Calculated properties

Within PBE+D3(BJ), α-quartz-type gallium(III) arsenate (remark: doubtful: it includes the strain energy of another functional's geometry) is found to have a formation energy of -1.36 eV/atom. As measured, GaAsO4 (P3121) has a formation enthalpy of -240.6 kcal/mol (298 K). Within PBEsol, RuCoIrNiSi8 (Pmm2, orthorhombic) is found to have a formation energy of -0.49 eV/atom. cubic perovskite sodium metaniobate was studied in PBE, where its formation energy equals -2.49 eV/atom. Measurements on NaNbO3 (orthorhombic perovskite, Pbcm) find a formation enthalpy of -1299 kJ/mol (powder, 298 K, oxide melt solution calorimetry with thermochemical cycle). Within PET-OMAD-S (machine-learned potential), Al3B5N8 (P3m1, trigonal) (remark: doubtful: it includes the strain energy of another functional's geometry) is found to have a formation energy of -0.62 eV/atom. Within r²SCAN, Nb2NiCo3 (P63/mmc, hexagonal) is found to have a formation energy of -0.04 eV/atom. ordered Zr0.5Ti0.5N (R-3m, rhombohedral) was studied in PBEsol, where its formation energy equals -1.92 eV/atom. IrPd2NiGe4 (Pm, monoclinic) was studied in PBEsol, where its formation energy equals -0.43 eV/atom. gallium orthotantalate (GaTaO4) (P1, triclinic) was studied in TPSS (remark: doubtful: it includes the strain energy of another functional's geometry), where its formation energy equals -2.32 eV/atom. Hf3Pt2Si3 (Cmcm, orthorhombic) was studied in r²SCAN (remark: doubtful: it includes the strain energy of another functional's geometry), where its formation energy equals -1.06 eV/atom. HfMo2N3 (P-3m1) was studied in PBE, where its formation energy equals -0.69 eV/atom. Within PBE, ordered Mg0.5Zn0.5Te (P3m1, trigonal) is found to have a formation energy of -0.65 eV/atom. Within revPBE, Fe2AuGa (P4/mmm, tetragonal) is found to have a formation energy of 0.04 eV/atom. Within LDA, Na2Hf2O5 (P4/mmm, tetragonal) is found to have a formation energy of -3.20 eV/atom. Within rev-vdW-DF2, ordered W0.25Mo0.75S2 (Pmm2, orthorhombic) is found to have a formation energy of -1.03 eV/atom. Within PBEsol, K3P (P63/mmc) (remark: doubtful: it includes the strain energy of another functional's geometry) is found to have a formation energy of -0.23 eV/atom. Within PBE, Ba2TiPbO6 (Amm2, orthorhombic) is found to have a formation energy of -2.37 eV/atom. zinc germanium dinitride (ZnGeN2) (P-6m2, hexagonal) was studied in SevenNet-l3i5 (machine-learned potential) (remark: doubtful: it includes the strain energy of another functional's geometry), where its formation energy equals 0.62 eV/atom. Nb9Co4Si (I4/mcm, tetragonal) was studied in PBE, where its formation energy equals -0.22 eV/atom. Within PBE+U, NaNiHf2F11 (C2/m) is found to have a formation energy of -3.70 eV/atom. Within PET-OMat-S (machine-learned potential), C5HfN8 (I-4, tetragonal) is found to have a formation energy of 0.23 eV/atom. WPb2 (P6222, hexagonal) was studied in r²SCAN, where its formation energy equals 1.10 eV/atom. Within PBEsol, LaSnPb2 (P4/mmm, tetragonal) is found to have a formation energy of -0.54 eV/atom. Within rVV10, GaAlPSb (R3m, rhombohedral) is found to have a formation energy of -0.24 eV/atom. Within PBE+D3(BJ), Ta4NiS8 (P-3m1, trigonal) is found to have a formation energy of -1.10 eV/atom.